First-principles data

Crystal	Symmetry	Method	Volume [Å³/atom]	experiment
Hg2Cu4Si2S4TeSe3	P1	DFT (PBEsol)	21	-
α-cristobalite SiO2	P41212	r2SCAN meta-GGA	14	volume 14.11 Å³/atom (10 K, diffraction)
Co-Pt compound CoPt2	P-62m	r2SCAN meta-GGA	14	-
Cu2GeS3	Imm2	DFT (PBEsol)	18	-